DFT (PBE) gives Ga5AlP3As3 (Pm) (+2.4% biaxial strain in the (010) plane) a longest As bond length in the first coordination shell of 2.537 Å and a strain perpendicular to the (010) plane of -1.067 %. PET-OMat-S (machine-learned potential) predicts that LaYFe2O6 (P4/mmm) has a wavenumber of the lowest-lying optical phonon at the Brillouin zone centre (negative if imaginary) of -253.8 cm⁻¹. DFT (PBE) gives cubic strontium titanium trioxide (at 16 GPa) (remark: doubtful) a low-frequency dielectric constant of 155.2. Experimentally, SrTiO3 (Pm-3m) at ambient pressure has a static permittivity of 300 (microwave). DFT (PBEsol) predicts that Ta3SbN4O4 (Cm) has a calculated minimum vertical band gap of 2.304 eV. DFT-LDA predicts that Al4PAs3 (Cm) (Cm order with 42% unlike pairs) has a cell volume per atom of 21.7 Å^3/atom. DFT (PBE) gives Li2SrTa2Se7 (I4/mmm) a ΔE_f of -0.89 eV/atom. DFT (PBE) gives titanium(IV) oxide (P4_2/nmc) (at 8 GPa) an average electron effective mass of 0.69 m0. In experiments on TiO2 (anatase, I41/amd) at ambient pressure, the electron mass is 1 m_e (smallest effective mass, slightly oxygen-deficient). PBE+D3 predicts that ordered Mg0.4Zn0.6S0.6Se0.4 (R3m) (remark: doubtful: it includes the strain energy of another functional's geometry) has a ΔE_f of -1.03 eV/atom. MACE-MPA-0+D3(BJ) (machine-learned potential) predicts that YAlN2 (I4_1/amd) (remark: without LO-TO splitting) has a maximum zone-center phonon frequency (no LO-TO splitting) of 635 cm⁻¹. HSE06 hybrid DFT gives PbTi2SnO6 (P4/mmm) (at 12 GPa) a calculated minimum vertical band gap of 2.164 eV. DFT (PBEsol) predicts that silver aluminium oxide (P6_3/mmc) (+3% biaxial strain in the (0001) plane) has a cell volume per atom of 11.5 Å^3/atom. Experimentally, unstrained AgAlO2 (P63/mmc) has a volume of 11.09 Å³/atom (diffraction). r2SCAN meta-GGA predicts that Na2Au (I4/mcm) has a ΔE_f of -0.28 eV/atom. DFT (PBEsol) predicts that HgBe3S2Te2 (P3m1) has a ΔE_f of -0.45 eV/atom. DFT (PBEsol) predicts that Ni2Al5 (R-3m) has a density of states within about 0.2 eV of the Fermi energy of 0.393 states/eV per atom. DFT (PBEsol) gives GaAl2P2N (Imm2) a cell volume per atom of 16.7 Å^3/atom. PBE+D3(BJ) gives ReSSe (R3m) a density of states within about 0.2 eV of the Fermi energy of 0.697 states/eV per atom and a mean magnitude of the group velocity on the Fermi surface of 3.499 10⁵ m/s. WC gives InB3P4 (P-43m) (on the lattice of GaB3P4) a calculated E_gap of 0.00 eV. r2SCAN meta-GGA gives a 2D form of titanous fluoride an a-axis length of 5.448 Å, a mean NN distance of 1.988 Å, a distance between the outermost atomic planes of 2.028 Å, a shortest F–X distance (X in the first shell) of 1.988 Å and a longest F bond length in the first coordination shell of 1.988 Å. PBE+D3(BJ) predicts that palladous bromide (C2/c) (+1.2% shear strain between [001] and [010]) (remark: without LO-TO splitting) has a maximum zone-center phonon frequency (no LO-TO splitting) of 260 cm⁻¹. MACE-MPA-0 (machine-learned potential) gives B2 CoFe a cell volume per atom of 11.7 Å^3/atom. As measured, it has a volume of 11.66 Å³/atom (diffraction). MACE-MPA-0 (machine-learned potential) gives germanium(II) selenide (P6_3/mmc) (remark: doubtful: it includes the strain energy of another functional's geometry) a ΔE relative to the B1 phase of 29.35 meV per atom. DFT-LDA predicts that Cd2AsI (P3m1) (remark: doubtful: it includes the strain energy of another functional's geometry) has a ΔE_f of -0.28 eV/atom. DFT-LDA gives Ge6SeTe5 (Cm) (-1% biaxial strain in the (001) plane) a cell volume per atom of 25.1 Å^3/atom. DFT (PBEsol) gives cubic SrSnO3 (Pm-3m) a cell volume per atom of 13.4 Å^3/atom. Experimentally, SrSnO3 (Pnma) has a volume of 13.13 Å³/atom (diffraction). PET-OMAD-S (machine-learned potential) predicts that zinc-blende ZnS (F-43m) has a total-energy difference E − E_P63mc of -1.04 meV per atom. PET-OMat-S (machine-learned potential) gives CaFeCoP2 (I-4m2) a cell volume per atom of 14.4 Å^3/atom. r2SCAN+rVV10 predicts that TaSi3C4 (P3m1) has a density of states within about 0.4 eV of the Fermi energy of 0.133 states/eV per atom. WC gives rock-salt caesium fluoride (at 1 GPa) an average electron effective mass of 0.40 m0. r2SCAN+rVV10 gives MoSnN2 (R-3m) (at 7.5 GPa) a cell volume per atom of 12.2 Å^3/atom. HSE06 hybrid DFT predicts that ordered Cd0.75Zn0.25S0.75Se0.25 (Pm) (+2.25% uniaxial strain along [010], other dimensions held) has a calculated E_gap of 2.17 eV. rev-vdW-DF2 predicts that AlB2As3 (Cmcm) has a ΔE_f of 0.41 eV/atom. EAM (force field) gives Ag2Cu2Al (Immm) (+2.4% biaxial strain in the (100) plane, other dimensions held) a strain energy per atom of 13.79 meV per atom and a mean in-plane stress (negative in compression) of 5.680 GPa.